Calculated properties

formula	space group	case	theory	remark	result	experiment
In6GaB3P4As6	C2	-	DFT-PBEsol	doubtful: it relaxed to a cell whose proportions differ from the given one's by over 8%	energy relative to the composition-weighted average of In3Ga2P2As3 and In3B2P2As3 in their Imm2 forms 11.24 meV per atom	-
SrNi4O8	R-3m	Be substituting for O (site 1 of 2), 1 in 16	HISS	-	DOS near EF (about ±0.4 eV) 0.000 states/eV per atom; cell spin magnetic moment 6 Bohr magnetons; maximum site-projected spin moment 1.747 Bohr magnetons	-
SrAuIn	Pnma	-	PET-OMat-S (machine-learned potential)	-	V/N 27.0 Å3/atom	-
Nb2Co3Cu	Ama2	(010)-oriented surface, t_film = 4.1 Å	DFT-HSE06	-	calculated bandgap 0.00 eV	-
NaAlSe2	I-42d	(110) surface, 7.0 Å film	revTPSS	doubtful: it includes the strain energy of another functional's geometry	surface energy σ 0.42 J m-2	-
SrPSe3	P2_1/c	S at the Se position (S_{Se}) (site 2 of 3), substitution level 1/24	DFT-HSE06	-	a 7.063 Å; unit cell dimension b 7.890 Å; lattice constant c 11.95 Å; mean dopant–nearest-neighbour distance 2.026 Å; per-atom volume change ΔV/V0 -0.374 %	-
MgTe	R-3m	As at the Te position (As_{Te}), substitution level 1/14	r²SCAN+D3(BJ)	-	cell spin magnetic moment 1 Bohr magnetons; maximum site-projected spin moment 0.376 Bohr magnetons	-
Ti2Te3	R-3	I at the Te position (I_{Te}), substitution level 1/18	DFT-HSE06	-	DOS near EF (about ±0.4 eV) 0.446 states/eV per atom	-
TaCo2Ni	R-3m	(0001)-oriented surface, t_film = 6.2 Å	DFT-PBEsol	-	work function 5.05 eV	-
Ni3Sn-type La3Al	-	(0001)-oriented surface, t_film = 10.7 Å	DFT (LDA)	-	calculated bandgap 0.00 eV	bulk La3Al (P63/mmc): band gap = 0 eV (a metal, no gap)
WRhPtNi	I-4m2	(100)-oriented surface, t_film = 7.6 Å	DFT-r2SCAN	-	DOS near EF (about ±0.2 eV) 1.037 states/eV per atom	-
ZrWN2	P-6	-	DFT-HSE06	-	calculated bandgap 0.00 eV	-
CoPdNi	C2/m	-	LDA+SOC	-	total magnetic moment per atom 0.92 μB/atom	-
NbPd5Ag2	I4/mmm	Pt at the Pd position (Pt_{Pd}) (next to 4 Ag, 2 Nb and 6 Pd), substitution level 1/20	DFT-PBEsol	doubtful: it relaxed to a cell whose proportions differ from the given one's by over 8%	ΔE_sub -0.16 eV	-
Mn5Al8	R3m	Cu substituting for Al (next to 8 Al and 4 Mn), 1 in 16	DFT-r2SCAN	doubtful: the cells may be in different spin or electronic states, so their differences needn't come from the stated change	cell spin magnetic moment 19.66 Bohr magnetons	-
CoCu8	I4/mmm	(110)-oriented surface, t_film = 10.6 Å	DFT-r2SCAN	-	DOS near EF (about ±0.2 eV) 0.365 states/eV per atom; DOS spin polarization near EF -17.47 %; maximum site-projected spin moment 1.855 Bohr magnetons	-
Sn5Ge4Si	C2	Pb at the Sn position (Pb_{Sn}) (site 4 of 5), substitution level 1/15	DFT-PBEsol	doubtful: it relaxed to a cell whose proportions differ from the given one's by over 8%	DOS near EF (about ±0.4 eV) 0.120 states/eV per atom	-
La2Sc2Ge2N	I4/mmm	(100)-oriented surface, t_film = 4.4 Å	DFT-r2SCAN	-	DOS near EF (about ±0.2 eV) 0.984 states/eV per atom	-
MgAgBi	P4/nmm	-	PET-OMat-S (machine-learned potential)	-	V/N 24.3 Å3/atom	-
ScPd4As2	P4_2/mnm	Pb at the As position (Pb_{As}), substitution level 1/8	DFT (LDA)	-	DOS near EF (about ±0.4 eV) 0.601 states/eV per atom	-
Mg4Sn3	Immm	-	DFT-PBEsol	-	bulk elastic modulus 48 GPa	-
ScIn2GaN4	Cm	Zr at the Sc position (Zr_{Sc}), substitution level 1/4	DFT (LDA)	doubtful: it includes the strain energy of another functional's geometry	ΔE_sub 1.32 eV	-
Ir4NbSn7	Immm	dopants close together	optB88-vdW	-	DOS near EF (about ±0.4 eV) 0.389 states/eV per atom	-
Zr2Fe3Ni	R-3m	-	mBEEF	not the ground state	DOS near EF (about ±0.4 eV) 0.929 states/eV per atom; DOS spin polarization near EF -41.99 %; maximum site-projected spin moment 2.042 Bohr magnetons	-
Ga3AlP2Sb2	R3m	Cd at the Ga position (Cd_{Ga}) (site 1 of 3), substitution level 1/12	DFT-r2SCAN	-	a 4.102 Å; lattice constant c 40.79 Å; ⟨dNN⟩ (dopant site, 4-fold coordination) 2.610 Å; per-atom volume change ΔV/V0 0.810 %	-
Hf2ZrSe6	-	sheet	DFT-r2SCAN	-	IP 5.96 eV	-
PtS2	R-3m	2D slab, layer count 1	HSE06+D3	-	electron affinity χ 4.25 eV	-
ScCu5	F-43m	Ti at the Sc position (Ti_{Sc}), substitution level 1/4	optPBE-vdW	-	DOS near EF (about ±0.4 eV) 0.547 states/eV per atom	-
V2Ru	P-3m1	-	DFT-PBEsol	-	V/N 13.0 Å3/atom	-
YCd2BiO6	R3	neutral Cd vacancy (site 1 of 2), 40-atom cell, from the pure elements	DFT-r2SCAN	-	E_form 5.85 eV	-
Ti5Co6Zn	Immm	-	PET-OMat-S (machine-learned potential)	-	lowest zone-centre optic mode frequency (negative when imaginary) 114.6 cm⁻¹	-
Mn4Co3	R-3	Cd at the Mn position (Cd_{Mn}) (next to 6 Co and 2 Mn), substitution level 1/16	DFT-r2SCAN	-	ΔE_sub 1.29 eV	-